Simulation summary

Zn3InAlSeS5 (R3) | PET-OMat-S (machine-learned potential) | energy of formation -0.79 eV per atom
Cd4Zn4S5Se3 (P3m1) | PET-MAD-S 1.6 (machine-learned potential) | elastic constant C44 17.16 GPa | Poisson's ratio (Hill average) 0.343 | longitudinal speed of sound in a polycrystal 4.247 km/s | transverse speed of sound in a polycrystal 2.075 km/s | elastic Debye temperature 242.0 K
BaAuO2 (C2/m) | PET-OMAD-S (machine-learned potential) | volume 17.6 Å³ per atom
CdAlAsSe (R3m) | PBEsol | calculated band gap 1.03 eV
LaCu (P63/mmc), using the LaIr cell parameters | r2SCAN | calculated band gap 0.00 eV
MgSiO3 (C2/m), +0.8% biaxial strain in the (001) plane | PBEsol (remark: without LO-TO splitting) | top optical phonon 1021 cm⁻¹ [lab value: unstrained MgSiO3 (R-3): highest zone-centre phonon = 802 cm⁻¹ (powder, 293 K, Raman spectroscopy)]
NaFe2IO6 (R3) | PBEsol (remark: doubtful) | hole mass (harmonic mean over directions) 1.573 m_e
CsMg4PAs2 (P4/mmm), +2% biaxial strain in (100), no Poisson relaxation | r2SCAN | mean distance to the nearest neighbour 2.801 Å | shortest distance from P to its first shell of neighbours 2.759 Å | longest distance from P to its first shell of neighbours 2.784 Å
MoNi3 (Pmmm) | r2SCAN (remark: doubtful) | electron-phonon coupling constant λ 0.364
β″-MgAl3 | AM05 (remark: doubtful) | mean Fermi velocity 12.84 10⁵ m/s
TaNb2Mo2Rh (I4mm), at 12 GPa | r2SCAN | lattice constant a 4.482 Å | lattice constant c 18.75 Å | density 11.66 g/cm³ | mean distance to the nearest neighbour 2.709 Å | shortest distance from Nb to its first shell of neighbours 2.689 Å | longest distance from Nb to its first shell of neighbours 3.180 Å
ZrAl2Si (I-4m2) | OFR2 | energy of formation -0.46 eV per atom